Within PET-OMat-S (machine-learned potential), B2 RuTa in No. 221 (remark: without LO-TO splitting) is found to have a highest-frequency Γ mode without LO–TO splitting of 141 cm^-1.

NbBiTe2 in No. 164 was studied in PBE, where its formation enthalpy equals -0.14 eV atom⁻¹.

Within PBEsol, CuMn2BiSe4 in Cm (+1% uniaxial strain along [010]) is found to have a magnetic moment per atom of 0.00 Bohr magnetons per atom.

In experiments on unstrained AlAgS2 (chalcopyrite, I-42d), the refractive index is 2.3. AlAgS2 in No. 156 (+2% strain along [1-100], no Poisson relaxation) was studied in r2SCAN, where its frequency of the lowest Γ-point optical mode (negative values denote imaginary frequencies) equals 27.23 cm^-1, its mean electronic dielectric constant ε_∞ equals 6.757 and its polarization-averaged long-wavelength refractive index equals 2.599.

A two-dimensional structure of Sc4COCl4 (+1.5% in-plane biaxial strain) was studied in PBE, where its D(E) averaged from about 0.2 eV below to about 0.2 eV above E_F equals 0.319 states/eV per atom.

SnZrBa2O6 in No. 123 was studied in MACE-MPA-0 (machine-learned potential), where its VRH shear modulus G equals 82.98 GPa, its Young's modulus (Voigt–Reuss–Hill average) equals 207.5 GPa, its C11 equals 250.3 GPa, its C12 equals 91.19 GPa, its C13 equals 77.97 GPa and its C33 equals 251.9 GPa.

Within PW91, NiCoBaAs2 in No. 119 (remark: doubtful: it includes the strain energy of another functional's geometry) is found to have a formation enthalpy of -0.57 eV atom⁻¹.

Zn6S5Se in No. 156 (biaxially strained by -1% in the (0001) plane) was studied in PBE, where its harmonic mean of the directional hole effective masses equals 0.417 mₑ.

ScMo2Cr in P2/m (+1% biaxial strain in the (100) plane) was studied in PBEsol, where its V/N equals 15.3 Å3/atom.

Within PBEsol, ordered In0.25Al0.75N in No. 8 is found to have a minimum first-shell coordination distance d_min of N of 1.860 angstrom and a longest N bond length in the first coordination shell of 2.120 angstrom.

Within r2SCAN+SOC, Ir5La in No. 191 is found to have a D(E) averaged from about 0.2 eV below to about 0.2 eV above E_F of 1.192 states/eV per atom.

Within PET-OMat-S (machine-learned potential), VNb3Ti2N6 in No. 8 is found to have a formation enthalpy of -1.23 eV atom⁻¹.

In experiments on Ag3Gd2RbTe5 (Cmcm), the volume is 30.57 Å³/atom (293 K, diffraction). Within PBE+U, Ag3Gd2RbTe5 in No. 63 is found to have a V/N of 31.7 Å3/atom.

Within PBE, In4CN3 in No. 221 (remark: doubtful: it includes the strain energy of another functional's geometry) is found to have a formation enthalpy of 0.63 eV atom⁻¹.

Within PBEsol, AsGa3N2Sb2 in No. 8 is found to have a density of 6.261 g/cm³, an avg. NN distance r_NN of 2.145 angstrom, a cell parameter a of 11.89 angstrom, a unit-cell parameter b of 3.164 angstrom, a c lattice constant of 8.563 angstrom and a lattice angle β of the conventional cell of 113.8 degrees.

Within PBE, YInSnMoS8 in I-4m2 (at 4.5 GPa) is found to have a calculated bandgap energy of 0.00 eV.